Simulation summary

As measured, MnGeO3 (Pbca) has a volume of 12.20 Å³/atom (diffraction). With r2SCAN+U, we obtain for MnGeO3 (Pnna) a mean atomic volume of 10.4 Å³ per atom.
With DD-r2SCANH with spin-orbit coupling, we obtain for tribarium silicate (No. 140) a calculated band gap E_g of 6.24 eV.
With DFT (r2SCAN), we obtain for MgMnRhSn (No. 119) a magnetization M of 1.03 Bohr magnetons per atom.
Calculations on BeLaSi (No. 187) with DFT (PBE) yield a formation energy of -0.55 eV/atom.
With DFT (r2SCAN), we obtain for Gd2AgAu2 (Immm) a mean atomic volume of 23.2 Å³ per atom.
With r2SCAN+U, we obtain for F₆KMn₂ (No. 225) a mass density of 3.36 g cm⁻³, an energy relative to competing phases of 10 meV atom⁻¹ and a D(E_F) of 0.11 per eV per atom.
Calculations on W6Co7 (R-3m) with DFT (PBE) yield a formation energy of -0.05 eV/atom.
With hybrid DFT (HSE06), we obtain for La₂O₆TiV (No. 148) a calculated band gap E_g of 1.82 eV.
With r2SCAN+rVV10, we obtain for Cl₆CsRbSc₂ (No. 194) a formation energy of -2.33 eV/atom.
Calculations on Fe₂LuO₄ (No. 166) with DFT (r2SCAN) yield a mass density of 6.91 g cm⁻³, an energy relative to competing phases of 48 meV atom⁻¹, an E_coh per atom of 5.93 eV/atom and a D(E_F) of 0.14 per eV per atom.
Calculations on Cl₅NiTl₃ (No. 63) with r2SCAN+U yield a magnetization M of 0.00 Bohr magnetons per atom.
Calculations on AlEuPtSn (No. 36) with DFT (r2SCAN) yield a mass density of 9.22 g cm⁻³, an energy relative to competing phases of 88 meV atom⁻¹, an E_coh per atom of 4.56 eV/atom and a D(E_F) of 0.50 per eV per atom.
Calculations on B₂CN₂ (No. 6) with r2SCAN+rVV10 yield a magnetization M of 0.00 Bohr magnetons per atom.
Calculations on CuO₂V (No. 15) with r2SCAN+U yield a calculated band gap E_g of 0.86 eV.
Calculations on ZnSnF6 (R-3) with DFT (r2SCAN) yield a shear modulus G of 28 GPa and a Young's modulus of 61 GPa.
With hybrid DFT (HSE06), we obtain for BSF (R3m) a calculated minimum direct band gap of 5.88 eV.
Experiment gives Mn3O4 (I41/amd) a volume of 11.21 Å³/atom (diffraction). With r2SCAN+U, we obtain for manganese(II,III) oxide (No. 57) a mean atomic volume of 10.2 Å³ per atom.
Calculations on K3WN3 (Cmcm) with DFT (r2SCAN) yield a formation energy of -0.59 eV/atom.
With hybrid DFT (HSE06), we obtain for gold oxychloride (No. 148) a calculated minimum direct band gap of 2.50 eV.
With r2SCANh, we obtain for AsAuO₄ (No. 15) a calculated band gap E_g of 3.37 eV.
With DFT (r2SCAN), we obtain for Ac2HAsO2 (P3m1) a magnetization M of 0.00 Bohr magnetons per atom.
With DFT (r2SCAN), we obtain for Hg₂MgPt₄Zn (No. 123) a mass density of 16.34 g cm⁻³, an E_coh per atom of 3.76 eV/atom and a D(E_F) of 0.253 per eV per atom.
With r2SCAN+rVV10, we obtain for Cl₃O₃TlY₂ (No. 164) a mean atomic volume of 19.1 Å³ per atom.
With hybrid DFT (HSE06), we obtain for Cs2PdAs2 (Cmcm) a calculated band gap E_g of 0.00 eV.
With r2SCAN+rVV10, we obtain for MoSeTe (No. 164) a magnetization M of 0.00 Bohr magnetons per atom.
With DFT (r2SCAN), we obtain for Sr2MnTcO6 (I4/m) a mass density of 6.06 g cm⁻³, an energy relative to competing phases of 22 meV atom⁻¹, an E_coh per atom of 5.52 eV/atom and a D(E_F) of 0.14 per eV per atom.
With r2SCAN+rVV10, we obtain for AlBa₂Cd₃ (No. 26) a mass density of 5.86 g cm⁻³, an E_coh per atom of 2.36 eV/atom and a D(E_F) of 0.739 per eV per atom.
Calculations on MnP2O7 (C2/m) with r2SCAN+U yield a maximum atomic magnetic moment μ_max of 2.57 μ_B, a spontaneous magnetization of 0.00 T and an E(lowest non-FM order) − E(FM) of -1 meV per magnetic atom.
Calculations on C₂N₂O₂Zn (No. 12) with HSE06, on the structure from r2SCAN+rVV10, of the electrons alone, at long wavelengths yield a refractive index from the HSE06 hybrid functional of 1.682 and a birefringence at the HSE06 level of 0.446.
Calculations on AuO₂Y (No. 166) with hybrid DFT (HSE06) yield a magnetization M of 0.00 Bohr magnetons per atom.
Calculations on AcLaNiO₄ (No. 107) with DFT (r2SCAN) yield a mass density of 8.29 g cm⁻³, an energy relative to competing phases of 4 meV atom⁻¹ and an E_coh per atom of 6.30 eV/atom.
When AsS4Tl3 (Pnma) is measured, the volume is 27.39 Å³/atom (diffraction). With DFT (PBE), we obtain for AsS₄Tl₃ (No. 217) a mean atomic volume of 29.8 Å³ per atom.